Simulation summary

With PBE, we obtain for GaAl<sub>2</sub>NP<sub>2</sub> (P3m1, #156) (remark: without LO-TO splitting) a top optical phonon of 668 cm-1.

In the lab, ScN (Fm-3m) shows a highest zone-centre phonon of 340.7 cm⁻¹ (film, spectroscopic ellipsometry). Calculations on rock salt ScN (Fm-3m, #225) with LDA (remark: without LO-TO splitting) yield a top optical phonon of 318 cm-1.

With rSCAN, we obtain for an ultrathin sheet of C (uniaxially strained in-plane by -1%, normal to a shortest lattice vector) (remark: doubtful: the k-mesh, or the interpolation on it, may be too coarse; without LO-TO splitting) a top optical phonon of 1656 cm-1.

With r2SCAN, we obtain for cubic perovskite ZrCaO<sub>3</sub> (pressurized to 1.5 GPa) (remark: without LO-TO splitting) a top optical phonon of 624 cm-1.

Calculations on AlScO<sub>3</sub> (R32, #155) with SevenNet-0 (machine-learned potential) (remark: without LO-TO splitting) yield a top optical phonon of 658 cm-1.

Calculations on NaNdBiI (P4/mmm) with MACE-MPA-0 (machine-learned potential) (remark: without LO-TO splitting) yield a top optical phonon of 135 cm-1.

Calculations on NiAs-type BiPt with r2SCAN (remark: without LO-TO splitting) yield a top optical phonon of 165 cm-1.

With PET-OMAD-S (machine-learned potential), we obtain for Na<sub>6</sub>SiTe (Pmmm, #47) (remark: without LO-TO splitting) a top optical phonon of 244 cm-1.

With PBEsol, we obtain for cubic BiLi<sub>3</sub> (remark: without LO-TO splitting) a top optical phonon of 323 cm-1.

With PET-OMat-S (machine-learned potential), we obtain for ZrSc<sub>2</sub>As<sub>2</sub>Se<sub>2</sub> (Pmmm, #47) (remark: without LO-TO splitting) a top optical phonon of 266 cm-1.

Calculations on ordered Si<sub>0.5</sub>Sn<sub>0.5</sub> (Fm-3m, #225) (+0.75% biaxial strain parallel to (001)) with GFN1-xTB (tight binding) (remark: without LO-TO splitting) yield a top optical phonon of 313 cm-1.

In the lab, unstrained NbTe2 (monoclinic distorted 1T, C2/m) shows a highest zone-centre phonon of 254.1 cm⁻¹ (Raman spectroscopy). Calculations on NbTe<sub>2</sub> (R3m, #160) (with the lattice vectors of MoTe<sub>2</sub>) with rVV10 (remark: without LO-TO splitting) yield a top optical phonon of 248 cm-1.

As measured, unstrained MgO (rocksalt, Fm-3m) has a highest zone-centre phonon of 396.5 cm⁻¹ (single crystal, 295 K, infrared reflectance). Calculations on MgO (+1% uniaxial deformation along [111]) with PBEsol (remark: without LO-TO splitting) yield a top optical phonon of 387 cm-1.

Calculations on ordered In<sub>0.8</sub>Ga<sub>0.2</sub>As<sub>0.2</sub>Sb<sub>0.8</sub> (Cm, #8) with MACE-MPA-0 (machine-learned potential) (remark: without LO-TO splitting) yield a top optical phonon of 216 cm-1.

Calculations on collapsed tetragonal Fe<sub>2</sub>CaAs<sub>2</sub> (-0.8% biaxial strain parallel to (110)) with PET-OMat-S (machine-learned potential) (remark: without LO-TO splitting) yield a top optical phonon of 315 cm-1.

With PET-OMat-S (machine-learned potential), we obtain for an ultrathin sheet of MoSSe (remark: without LO-TO splitting) a top optical phonon of 380 cm-1.

Calculations on Na<sub>2</sub>K<sub>2</sub>OCl<sub>2</sub> (I4/mmm, #139) with SevenNet-l3i5 (machine-learned potential) (remark: without LO-TO splitting) yield a top optical phonon of 385 cm-1.

Experimentally, unstrained TiO2 (rutile, P42/mnm) has a highest zone-centre phonon of 826 cm⁻¹ (Raman-active B2g mode). With PBEsol, we obtain for TiO<sub>2</sub> (P3<sub>1</sub>21, #152) (with the lattice vectors of SnO<sub>2</sub>) (remark: without LO-TO splitting) a top optical phonon of 935 cm-1.

Calculations on AlB2-type TiB<sub>2</sub> with PBEsol (remark: without LO-TO splitting) yield a top optical phonon of 901 cm-1.

Calculations on TiCr2Ga6 (C222) with SevenNet-l3i5 (machine-learned potential) (remark: without LO-TO splitting) yield a top optical phonon of 248 cm-1.

With GFN1-xTB (tight binding), we obtain for GaAlP2 (P3m1) (at 0.5 GPa) (remark: without LO-TO splitting) a top optical phonon of 375 cm-1.

Measurements on unstrained MoP (P-6m2) find a highest zone-centre phonon of 409 cm⁻¹ (single crystal, Raman at room temperature). Calculations on MoP (P6<sub>3</sub>/mmc, #194) (+3% biaxial strain parallel to (0001)) with SevenNet-l3i5 (machine-learned potential) (remark: without LO-TO splitting) yield a top optical phonon of 379 cm-1.

With PBEsol, we obtain for AlYO<sub>3</sub> (Imma, #74) (+1.5% uniaxial deformation along [001]) (remark: without LO-TO splitting) a top optical phonon of 750 cm-1.

Experimentally, GaN (F-43m) has a highest zone-centre phonon of 552 cm⁻¹. Calculations on rock-salt GaN (Fm-3m) with PBEsol (remark: without LO-TO splitting) yield a top optical phonon of 242 cm-1.

Calculations on ordered In<sub>0.2</sub>Ga<sub>0.8</sub>N (Imm2, #44) with SevenNet-l3i5 (machine-learned potential) (remark: without LO-TO splitting) yield a top optical phonon of 639 cm-1.

Calculations on GaBNAs (P-6m2, #187) (+2% uniaxial deformation along [11-20]) with r2SCAN+D4 (remark: without LO-TO splitting) yield a top optical phonon of 921 cm-1.

Calculations on AlBNAs (P-6m2) (at 3 GPa) with PBE+D3 (remark: without LO-TO splitting) yield a top optical phonon of 970 cm-1.

Experiment gives unstrained NbP (I41md) a highest zone-centre phonon of 391 cm⁻¹ (single crystal, Raman at room temperature). With PBEsol, we obtain for NbP (I4<sub>1</sub>md, #109) (under uniaxial strain of +3% in the [001] direction, other dimensions fixed) (remark: without LO-TO splitting) a top optical phonon of 376 cm-1.

With r2SCAN, we obtain for ThLi<sub>2</sub>N<sub>2</sub> (P-3, #147) (pressurized to 3 GPa) (remark: without LO-TO splitting) a top optical phonon of 585 cm-1.

With r2SCAN+rVV10, we obtain for α-TiNBr (Pmmn, #59) (+1.5% biaxial strain parallel to (001)) (remark: without LO-TO splitting) a top optical phonon of 628 cm-1.

Calculations on Sn<sub>2</sub>GaAu<sub>2</sub>Sb (P-4m2, #115) with MACE-MPA-0 (machine-learned potential) (remark: without LO-TO splitting) yield a top optical phonon of 137 cm-1.

Calculations on Zn<sub>8</sub>AgV<sub>3</sub> (P4/mmm, #123) with MACE-MPA-0 (machine-learned potential) (remark: without LO-TO splitting) yield a top optical phonon of 239 cm-1.